First-principles data

hexagonal NaZnSb (sodium zinc antimonide) (space group P6₃mc) by Boltzmann equation in r2SCAN → mean lattice thermal conductivity in r2SCAN at 300 K 2.09 W/(m K), ratio of the best direction's lattice thermal conductivity to the worst's at 300 K by the Boltzmann equation in r2SCAN 1.03, lattice thermal conductivity in its worst direction at 300 K by the Boltzmann equation in r2SCAN 2.05 W/(m K), mean width of the phonons, as a share of their frequency, at 300 K by the Boltzmann equation in r2SCAN 2.4 % [observed: NaZnSb (P4/nmm): thermal conductivity = 1.5 W/(m K) (polycrystal, 100% dense, 295 K, less the electrons' part, total less Wiedemann-Franz part)]
hexagonal LiZnP (lithium zinc phosphide) (space group P6₃mc) by Boltzmann equation in r2SCAN → mean lattice thermal conductivity in r2SCAN at 300 K 5.48 W/(m K), ratio of the best direction's lattice thermal conductivity to the worst's at 300 K by the Boltzmann equation in r2SCAN 1.01, lattice thermal conductivity in its worst direction at 300 K by the Boltzmann equation in r2SCAN 5.47 W/(m K), mean width of the phonons, as a share of their frequency, at 300 K by the Boltzmann equation in r2SCAN 3.6 %